rock-salt PbSe (Fm-3m): theory against experiment

Density. Calculations give 8.21 g/cm³ with r2SCAN+rVV10, 8.39 g/cm³ with HSEsol, 7.775 g/cm³ with rVV10, 8.52 g/cm³ with HSE06+D3, 8.16 g/cm³ with vdW-DF3-opt2, 7.908 g/cm³ with DFT-PBE, 8.364 g/cm³ with DFT-PBEsol, 8.619 g/cm³ with DFT (LDA), 8.095 g/cm³ with rev-vdW-DF2, 8.09 g/cm³ with hybrid DFT (HSE06), 8.06 g/cm³ with DFT (r2SCAN), 7.97 g/cm³ with optB88-vdW and 8.15 g/cm³ with optB86b-vdW. Experiment gives 8.269 g/cm³ (clausthalite, X-ray) and 8.1 g/cm³ (clausthalite, cubic, single crystal).

Poisson's ratio. Calculations give 0.257 with r2SCAN+D4, 0.26 with rev-vdW-DF2, 0.254 with hybrid DFT (HSE06), 0.249 with revPBE, 0.268 with DFT (LDA), 0.303 with PET-OMAD-S (machine-learned potential), 0.256 with DFT-PBE, 0.266 with MS2, 0.284 with MACE-MPA-0 (machine-learned potential), 0.257 with PBE0, 0.265 with rVV10, 0.441 with CHGNet 0.3.0 (machine-learned potential), 0.26 with DFT (r2SCAN) and 0.265 with OFR2. In the lab it is 0.27 (polycrystal) and 0.291 (isotropic average of measured elastic constants).

Mean speed of sound. Calculations give 2.15 km/s with r2SCAN+rVV10 and 2.05 km/s with DFT (r2SCAN). Measurements give 1.805 km/s (polycrystal, 295 K, ultrasonic pulse-echo).

Thermal expansion at 300 K. Calculations give 16.43 10⁻⁶/K with DFT (LDA), 20.4 10⁻⁶/K with r2SCAN+rVV10, quasi-harmonic to first order, 23.56 10⁻⁶/K with DFT-PBE, 18.27 10⁻⁶/K with DFT-PBEsol, 20 10⁻⁶/K with r2SCAN+rVV10 and 22.01 10⁻⁶/K with PET-OMAD-S (machine-learned potential). Experiment gives 19.4 10⁻⁶/K (295 K) and 20 10⁻⁶/K (NaCl type).

C11. Calculations give 134 GPa with optB86b-vdW, 134 GPa with r2SCAN0, 139.1 GPa with vdW-DF-cx, 137 GPa with MS2, 116 GPa with DFT-PBE, 142 GPa with revPBE+D3, 138.6 GPa with DFT-PBEsol, 97.02 GPa with SevenNet-0 (machine-learned potential), 152.7 GPa with DFT (LDA), 128.3 GPa with DFT (r2SCAN), 132 GPa with revTPSS, 129 GPa with PBE0, 100 GPa with RPBE and 111.6 GPa with PET-MAD-S 1.6 (machine-learned potential). In the lab it is 123.7 GPa (300 K), 124 GPa (cubic) and 117.8 GPa (cubic, single crystal, 298 K).

LO phonon. Calculations give 132 cm⁻¹ with DFT-PBE, 132 cm⁻¹ with revPBE, 145 cm⁻¹ with DFT (r2SCAN), 148 cm⁻¹ with r2SCAN+rVV10, 131 cm⁻¹ with RPBE, 151 cm⁻¹ with PBE0, 128 cm⁻¹ with BLYP, 147 cm⁻¹ with hybrid DFT (HSE06), 146 cm⁻¹ with r2SCAN+D4, 147 cm⁻¹ with r2SCAN+D3, 156 cm⁻¹ with r2SCAN0, 155 cm⁻¹ with HSE06+D3, 148 cm⁻¹ with HSEsol and 143 cm⁻¹ with B3LYP. In the lab it is 133 cm⁻¹ (NaCl type, 300 K) and 135 cm⁻¹ (Raman scattering).

Longitudinal speed of sound. Calculations give 3.445 km/s with HISS, 3.363 km/s with DFT (r2SCAN), 3.323 km/s with revTPSS, 3.246 km/s with DFT-PBE, 3.437 km/s with DFT (LDA), 3.26 km/s with PW91, 3.306 km/s with rev-vdW-DF2, 3.361 km/s with rSCAN, 3.09 km/s with PET-MAD-S 1.6 (machine-learned potential), 2.896 km/s with SevenNet-0 (machine-learned potential), 3.353 km/s with hybrid DFT (HSE06), 3.357 km/s with DFT-PBEsol, 3.395 km/s with SCAN and 3.069 km/s with SevenNet-l3i5 (machine-learned potential). Measurements give 3200 m/s, or 3.2 km/s (300 K, ultrasonic pulse-echo).

Static dielectric constant. Calculations give 172 with DFT (r2SCAN), 259 with r2SCAN+D4, 118 with revPBE+D3, 146 with PBE+D3, 195 with r2SCAN and r2SCAN+rVV10, 198 with r2SCAN+rVV10, 130 with HSE06+D3, 219 with r2SCAN+D3, 370 with DFT-PBE and 226 with HSEsol. Experiment gives 227 (rock-salt) and 280 (halite).

Debye temperature. Calculations give 205.2 K with DFT (r2SCAN), 186.7 K with GAM, 191.6 K with RPBE, 196.9 K with PW91, 197.8 K with DFT-PBE, 206.5 K with DFT-PBEsol, 206.2 K with SCAN, 198 K with r2SCAN, from the elastic constants, 212.2 K with DFT (LDA), 164.3 K with SevenNet-0 (machine-learned potential), 206.4 K with hybrid DFT (HSE06), 208 K with r2SCAN+rVV10, 204 K with vdW-DF-cx and 175.4 K with PET-OMAD-S (machine-learned potential). Experiment gives 138 K (cubic, single crystal).

Formation energy. Calculations give -0.685 eV/atom with PET-MAD (a learned potential that was trained on r2SCAN), at its own relaxed structure and not DFT's, -0.675 eV/atom with r2SCAN-L, -0.571 eV/atom with rev-vdW-DF2, -0.62 eV/atom with OFR2, -0.694 eV/atom with r2SCAN0, -0.685 eV/atom with LAK, -0.676 eV/atom with DFT (r2SCAN), -0.571 eV/atom with DFT-PBE, -0.541 eV/atom with DFT-PBEsol, -0.59 eV/atom with BEEF-vdW, with its ensemble's spread, -0.593 eV/atom with optB88-vdW, -0.607 eV/atom with hybrid DFT (HSE06), -0.621 eV/atom with PBE0 and -0.527 eV/atom with DFT (LDA). Measurements give -102.9 kJ/mol, or -0.5332 eV/atom (formation enthalpy, 298 K) and -100 kJ/mol, or -0.5182 eV/atom (formation enthalpy, cubic, 298 K).